According to r²SCAN, quadruple perovskite YV4Cu3O12 has a lattice parameter along the a axis of 7.289 Å, a calculated density of 5.790 g/cc and an average nearest-neighbor distance ⟨d_NN⟩ of 1.962 Å. As measured, YV4Cu3O12 (Im-3) has a = 7.288 Å (polycrystal). According to mBEEF, ZrWNbC3 (No. 156) has a density of states N(E) averaged over approximately E_F ± 0.2 eV of 0.338 states/eV per atom. According to r²SCAN+D4, SbSeCl (No. 186) has an average volume per atom of 28.2 Å³/atom. At the r²SCAN+D3(BJ) level, AuAg2S2 (No. 139) shows a formation energy of -0.12 eV/atom.